Co3Pd3Sb2 (space group P4mm) by SCAN → density of states N(E) averaged over approximately EF ± 0.2 eV 0.588 states/eV per atom, spin polarization near EF -15.52 %, largest on-site spin moment 1.839 μB
monoclinic Sn2Cu5Pd (space group Pm, no. 6), -0.5% uniaxial strain along [100] by DFT (PBEsol) → density of states N(E) averaged over approximately EF ± 0.2 eV 0.307 states/eV per atom, ΔE vs. the undeformed cell 0.102 meV atom⁻¹, σ_uniaxial (tensile > 0) -0.599 GPa
orthorhombic W3Sc3As2 (space group Amm2, no. 38), at 2 GPa by optB88-vdW → density of states N(E) averaged over approximately EF ± 0.2 eV 0.842 states/eV per atom
tetragonal Si3C2Sn (space group I-4m2, no. 119), at 20 GPa by DFT (PBEsol) → density of states N(E) averaged over approximately EF ± 0.2 eV 0.340 states/eV per atom
fcc nickel by DFT (PBE) → density of states N(E) averaged over approximately EF ± 0.2 eV 1.658 states/eV per atom, mean Fermi velocity ⟨vF⟩ 2.870 10⁵ m/s, spin polarization near EF -79.17 %, largest on-site spin moment 0.721 μB; vs observed: ordered moment = 0.6 μB (for Ni, reduced to saturation at 0 K)
RuNbO4 (space group Cmmm), +1.2% uniaxial strain along [010] by DFT (PBEsol) → density of states N(E) averaged over approximately EF ± 0.2 eV 0.721 states/eV per atom, ΔE vs. the undeformed cell 1.863 meV atom⁻¹, σ_uniaxial (tensile > 0) 4.486 GPa
Ti2CuAl (space group Cmmm), +3.6% uniaxial strain along [100], other dimensions held by DFT (PBEsol) → density of states N(E) averaged over approximately EF ± 0.2 eV 1.121 states/eV per atom, mean Fermi velocity ⟨vF⟩ 2.790 10⁵ m/s, ΔE vs. the undeformed cell 7.866 meV atom⁻¹, σ_uniaxial (tensile > 0) 5.353 GPa
InAl3C3 (space group P-6m2), +1.5% uniaxial strain along [1-100], other dimensions held by DFT (PBE) → density of states N(E) averaged over approximately EF ± 0.2 eV 0.269 states/eV per atom, ΔE vs. the undeformed cell 1.950 meV atom⁻¹, σ_uniaxial (tensile > 0) 3.152 GPa
orthorhombic NbTaP2 (space group Imm2, no. 44) by DFT (PBE) → density of states N(E) averaged over approximately EF ± 0.2 eV 0.180 states/eV per atom, mean Fermi velocity ⟨vF⟩ 3.634 10⁵ m/s
rhombohedral K2Br3 (space group R-3c, no. 167) by DFT (PBE) (remark: doubtful: it relaxed to a cell whose proportions differ from the given one's by over 8%) → density of states N(E) averaged over approximately EF ± 0.2 eV 1.605 states/eV per atom
ReSeTe, isolated sheet by revPBE → density of states N(E) averaged over approximately EF ± 0.2 eV 0.334 states/eV per atom
Sr2TiTaO6 (space group P4/mmm) by TPSS → density of states N(E) averaged over approximately EF ± 0.2 eV 0.218 states/eV per atom
GePbCSn (space group P3m1) by LAK → density of states N(E) averaged over approximately EF ± 0.2 eV 0.535 states/eV per atom, mean Fermi velocity ⟨vF⟩ 6.235 10⁵ m/s
cubic Pb3Tl (space group Fm-3m, no. 225) by LAK → density of states N(E) averaged over approximately EF ± 0.2 eV 0.577 states/eV per atom
HfMoS4 (space group P-6m2) by DFT (r2SCAN) (remark: doubtful) → density of states N(E) averaged over approximately EF ± 0.2 eV 0.118 states/eV per atom
CuAl2-type RhZr2 by optB88-vdW → density of states N(E) averaged over approximately EF ± 0.2 eV 1.377 states/eV per atom
tetragonal NiZr2 (space group I4/mcm, no. 140) by DFT (PBEsol) → density of states N(E) averaged over approximately EF ± 0.2 eV 1.027 states/eV per atom
tetragonal Co2Mn2N (space group P4/mmm, no. 123), -1% biaxial strain in the (110) plane by AM05 → density of states N(E) averaged over approximately EF ± 0.2 eV 1.308 states/eV per atom, spin polarization near EF 11.19 %, largest on-site spin moment 1.804 μB
fluorite-type cobalt disilicide (space group Fm-3m, no. 225), at 4 GPa by DFT (PBE) → density of states N(E) averaged over approximately EF ± 0.2 eV 0.332 states/eV per atom, mean Fermi velocity ⟨vF⟩ 7.611 10⁵ m/s
hexagonal HfNbSe2Te2 (space group P-6m2, no. 187), at 3 GPa by DFT (LDA) → density of states N(E) averaged over approximately EF ± 0.2 eV 0.710 states/eV per atom
hexagonal Ir2SrPbO6 (space group P-6m2, no. 187) by BLYP → density of states N(E) averaged over approximately EF ± 0.2 eV 0.479 states/eV per atom
rutile molybdenum dioxide by DFT (PBEsol) → density of states N(E) averaged over approximately EF ± 0.2 eV 0.535 states/eV per atom, spin polarization near EF 36.51 %, largest on-site spin moment 1.665 μB
H4FePtO4 (space group P2/m) by optB86b-vdW → density of states N(E) averaged over approximately EF ± 0.2 eV 0.376 states/eV per atom, spin polarization near EF -27.22 %, largest on-site spin moment 3.601 μB
Zr3Tl (space group Pm-3n) by revPBE → density of states N(E) averaged over approximately EF ± 0.2 eV 0.961 states/eV per atom
monoclinic Sn7Si (space group Cm, no. 8) by DFT (PBEsol) → density of states N(E) averaged over approximately EF ± 0.2 eV 0.077 states/eV per atom
orthorhombic PtGe2Se3 (space group Immm, no. 71) by DFT (r2SCAN) → density of states N(E) averaged over approximately EF ± 0.2 eV 0.345 states/eV per atom
monoclinic GeSi3C6 (space group Cm, no. 8), -2.4% biaxial strain in the (010) plane by optB88-vdW → density of states N(E) averaged over approximately EF ± 0.2 eV 0.072 states/eV per atom
orthorhombic Ni2CoMn (space group Pmmm, no. 47), -2.4% biaxial strain in the (001) plane by DFT (PBEsol) (remark: not the ground state) → density of states N(E) averaged over approximately EF ± 0.2 eV 1.376 states/eV per atom, mean Fermi velocity ⟨vF⟩ 1.882 10⁵ m/s, spin polarization near EF 6.48 %, largest on-site spin moment 2.273 μB, ΔE vs. the undeformed cell 17.92 meV atom⁻¹, average in-plane stress (tensile positive) -10.86 GPa
rhombohedral Ni2TiSrP2 (space group R3m, no. 160) by vdW-DF-cx → density of states N(E) averaged over approximately EF ± 0.2 eV 0.381 states/eV per atom
WC-type vanadium nitride by DFT (PBEsol) (remark: doubtful) → density of states N(E) averaged over approximately EF ± 0.2 eV 0.156 states/eV per atom
B20 nickel monosilicide by vdW-DF2 → density of states N(E) averaged over approximately EF ± 0.2 eV 0.372 states/eV per atom
MoN (space group P63/mmc), +1.6% biaxial strain in the (10-10) plane, other dimensions held by DFT (LDA) → density of states N(E) averaged over approximately EF ± 0.2 eV 0.426 states/eV per atom